Simulation summary

r2SCAN run on Zn2SiO4 [I-42m], pressurized to 6 GPa finished: volume = 12 Å³/atom; vs measured: Zn2SiO4 (R-3) at ambient pressure: volume 12.42 Å³/atom (diffraction)
PBEsol run on Mg6ZnO7 [R-3m], pressurized to 2 GPa finished: calculated smallest direct gap = 3.552 eV
LDA run on Sc2PN [R-3m] finished: resistivity times mean free path, ρλ (in the basal plane) = 17.65 10⁻¹⁶ Ω m², resistivity times mean free path, ρλ (along c) = 38.98 10⁻¹⁶ Ω m²
WC run on LaAu2Zn2 [I4/mmm], +1.5% uniaxial strain along [001], other dimensions held finished: density of states within about 0.2 eV of the Fermi level = 0.573 states/eV per atom, energy relative to the unstrained cell = 1.461 meV/atom, uniaxial stress, positive in tension = 1.807 GPa